We ran DFT (r2SCAN) on LaCoInGaBi (space group P-1) (Pmmm order) and found that its lattice constant a is 4.639 Å, its lattice constant b is 5.090 Å, its lattice constant c is 5.094 Å, its density is 8.163 g/cm³ and its mean distance to the nearest neighbour is 2.635 Å.

We ran DFT (r2SCAN) on NiCoSi2 (space group P21, monoclinic) and found that its lattice constant a is 4.411 Å, its lattice constant b is 4.416 Å, its lattice constant c is 4.419 Å, its density is 6.706 g/cm³, its mean distance to the nearest neighbour is 2.312 Å and its β of the conventional cell is 90.25 °.

In experiments on NiLuSb (F-43m), a = 6.226 Å (295 K, powder X-ray diffraction). We ran DFT (r2SCAN) on half-Heusler NiLuSb (space group F-43m, cubic) and found that its lattice constant a is 6.233 Å, its density is 9.749 g/cm³ and its mean distance to the nearest neighbour is 2.699 Å.

When ordered Hf0.2Zr0.8N (space group I4/mmm, tetragonal) (+1.2% equibiaxial strain in (001)) is calculated with DFT (r2SCAN), the lattice constant a is 3.268 Å, the lattice constant c is 22.78 Å, the density is 8.372 g/cm³, the mean distance to the nearest neighbour is 2.266 Å, the shortest distance from N to its first shell of neighbours is 2.232 Å and the longest distance from N to its first shell of neighbours is 2.312 Å.